1. tetragonal perovskite SrRuO3 (space group No. 140), +3% [110] uniaxial strain: PBE volume per atom 12.6 Å3/atom; vs experiment: unstrained SrRuO3 (Pnma): volume 12.08 Å³/atom (diffraction)
2. Pt2Ir2SiGe3 (space group Pm): PBEsol volume per atom 15.5 Å3/atom
3. SnZn2Te3 (space group No. 156), pressure: 2 GPa: PBE volume per atom 32.3 Å3/atom
4. Sc3InN4 (space group Pm-3m): PBE volume per atom 11.9 Å3/atom
5. ordered Zr0.5Hf0.5O2 (space group No. 115): CHGNet 0.3.0+D3(BJ) (machine-learned potential) volume per atom 11.2 Å3/atom
6. beta-SrSi2 (space group I41/amd), +1.5% biaxial strain in the (110) plane: PET-OMat-S (machine-learned potential) volume per atom 23.5 Å3/atom; vs experiment: unstrained SrSi2 (I41/amd): volume 22.63 Å³/atom (diffraction)
7. KCrAs (space group No. 129): PBEsol volume per atom 26.8 Å3/atom
8. TiCo6Ge3Si3 (space group P-6m2): PET-OMat-S (machine-learned potential) volume per atom 12.3 Å3/atom
9. LaY2AlO6 (space group P3m1): PBEsol volume per atom 12.8 Å3/atom
10. Ta2W2NbC5 (space group No. 5), pressure: 8 GPa: MACE-MPA-0 (machine-learned potential) volume per atom 10.9 Å3/atom
11. Sc2InN3 (space group No. 12), (001) biaxial strain, ε = -0.8%: SevenNet-0 (machine-learned potential) volume per atom 11.8 Å3/atom
12. cubic SrTiO3 (space group No. 221): r2SCAN volume per atom 12.0 Å3/atom; vs experiment: volume 11.85 Å³/atom (diffraction)